hexagonal Zn5Au (P-62m) by PET-OMat-S (machine-learned potential) (remark: without LO-TO splitting) -> ω_max(Γ) 167 cm^-1
cubic Ir7Cu (Fm-3m), -3% biaxial strain in (001), no Poisson relaxation by DFT-r2SCAN -> average nearest-neighbour interatomic distance 2.623 Å, minimum distance from Cu to its nearest neighbors 2.623 Å, largest Cu–ligand distance in the first coordination shell 2.664 Å
Fe2PtMnNi4 (P4/mmm) by DFT-r2SCAN -> net magnetization 1.68 μB/atom
monoclinic V3TaB4 (Pm) by DFT (LDA) -> theoretical E_gap 0.00 eV
tetragonal ZnNi6Mn (P4/mmm) by N12 -> theoretical E_gap 0.00 eV
monoclinic CdSn2MgTe4 (P2/m) by WC -> V/N 29.2 A^3/atom
hexagonal PbZr4C2Se (P-6m2) by DFT-HSE06 -> heat of formation -1.12 eV/atom
Mn2Rh3Ge (P-3m1), at 6 GPa by DFT-HSE06 -> vt (polycrystal) 3.252 km/s, θD from the mean sound velocity 453.1 K
orthorhombic Ga5InSb3As3 (Pmm2) by SCAN (remark: doubtful: it includes the strain energy of another functional's geometry) -> heat of formation -0.23 eV/atom
orthorhombic Ca3BaS4 (Cmmm) by DFT-r2SCAN -> bulk modulus 56 GPa
orthorhombic Pd2MgSi2 (Cmcm) by DFT-PBEsol -> V/N 16.2 A^3/atom
BaSrZn2Sn2 (P-3m1), -1.6% biaxial strain in the (0001) plane by rMS-RPBEl -> density of states within about 0.2 eV of the Fermi energy 0.291 states/eV per atom
cubic Ag7PrO12 (Im-3), +2.25% [110] uniaxial strain by DFT-r2SCAN -> crystal density 7.420 g/cc, average nearest-neighbour interatomic distance 2.083 Å, minimum distance from Pr to its nearest neighbors 2.687 Å, largest Pr–ligand distance in the first coordination shell 2.741 Å, average Poisson strain -0.805 %
orthorhombic Au2BaSiSe4 (I222) by LAK -> electron effective mass 0.29 m0
α-GeSe (Pnma), +1.5% uniaxial strain along [010] by rev-vdW-DF2 -> V/N 23.6 A^3/atom [expt.: unstrained GeSe (Pnma): volume = 22.57 Å³/atom (diffraction)]
orthorhombic strontium stannate (Imma), +1.2% [010] uniaxial strain by DFT-HSE06 -> theoretical E_gap 3.41 eV [expt.: unstrained SrSnO3 (Pnma): band gap = 4.0 eV (approximate value)]
Nb3V5Pt (Imm2) by DFT-PBEsol -> density of states within about 0.2 eV of the Fermi energy 0.967 states/eV per atom
tetragonal Ga6MoNb (P4/mmm) by DFT-r2SCAN -> vt (polycrystal) 3.185 km/s, θD from the mean sound velocity 423.6 K
orthorhombic Al3PtMn2 (Pmmm), AFM ↑↓↑↓ by DFT-PBEsol -> density of states within about 0.4 eV of the Fermi energy 0.570 states/eV per atom, largest local magnetic moment (spin contribution) 1.797 μ_B, relative total energy (ferromagnetic start = 0) -29.64 meV per Mn atom
MnP-type palladium monosilicide (Pnma) by DFT-HSE06 -> V/N 14.6 A^3/atom [expt.: volume = 14.51 Å³/atom (diffraction)]
cubic CuZn3O (Pm-3m), constrained to the Ni3CuO lattice by DFT-r2SCAN -> density of states within about 0.2 eV of the Fermi energy 0.198 states/eV per atom
tetragonal CuTa4Ti5 (P4/mmm) by MACE-MPA-0 (machine-learned potential) -> V/N 17.0 A^3/atom
monoclinic Mg2SeTe (Cm), ordered, space group Cm by DFT-PBEsol -> V/N 29.6 A^3/atom
cubic SnCoIrSc (F-43m) by PET-OMat-S (machine-learned potential) -> V/N 16.2 A^3/atom
Ni3Sb (P63/mmc), at 20 GPa by DFT-PBEsol -> V/N 11.4 A^3/atom [expt.: Ni3Sb (Pmmn) at ambient pressure: volume = 13.02 Å³/atom (diffraction)]
tetragonal scheelite bismuth vanadate, -1% [001] uniaxial strain by DFT-r2SCAN -> theoretical E_gap 2.39 eV
rhombohedral Zn2Hg3Se5 (R3m) by Stillinger-Weber (force field) -> lowest ω_opt(Γ) (< 0 if imaginary) 27.44 cm^-1
orthorhombic In5La4Se13 (Pbam), constrained to the La4In5S13 lattice by DFT-HSE06 -> theoretical E_gap 0.00 eV
tetragonal CoMn2Ge (P4/mmm), under biaxial strain of +1.5% in the (001) plane by DFT (LDA) -> density of states within about 0.2 eV of the Fermi energy 0.900 states/eV per atom, average vF 2.044 10⁵ m/s, spin polarization around the Fermi energy -11.93 %, largest local magnetic moment (spin contribution) 2.552 μ_B
VPd2Cu (Fmmm) by MACE-MPA-0 (machine-learned potential) -> V/N 14.0 A^3/atom
rhombohedral PbZnO3 (R-3) by DFT-HSE06 -> V/N 12.2 A^3/atom
Mn2Co2Ni3 (Cmmm) by DFT-PBEsol (remark: not the ground state) -> heat of formation 0.08 eV/atom